Calculated properties

Ca4 O6 Pd1 (R-3c, No. 167), -1.2% biaxial strain parallel to (0001) by LAK => mean electron effective mass 1.75 m_e
ZrTiCrC (P-6m2) by PET-OMat-S (machine-learned potential) => bulk modulus 119 GPa
ZrMo3S8 (Pmm2), +2.4% biaxial strain in the (010) plane by PBE+D3(BJ) (remark: doubtful: the average over energy may be far from the value at the Fermi level itself, and can even change the other way) => density of states within about 0.4 eV of the Fermi level 0.312 states/eV per atom
ordered Zr0.5Ti0.5O2 (Cmmm, No. 65) by rigid-ion Morse (force field) => volume 11.6 Å³/atom
ordered Ba0.5Sr0.5Pb3 (Fm-3m, No. 225) by DFT (PBE) => formation energy -0.37 eV/atom
Cu1 Fe1 Se2 (P-42m, No. 111), -1.5% biaxial strain parallel to (001) by DFT (PBEsol) => strain normal to the (001) plane 1.396 %
vacancy-ordered double perovskite Cs2TeCl6 (Fm-3m, No. 225), +2% biaxial strain parallel to (001) by HSE06@PBE => calculated band gap 3.45 eV; vs experimental value: unstrained Cs2TeCl6 (Fm-3m): optical gap 2.51 eV (powder, optical absorption edge)
Cd1 Se1 Te3 Zn3 (P4/mmm, No. 123) by DFT (PBEsol) => calculated band gap 0.00 eV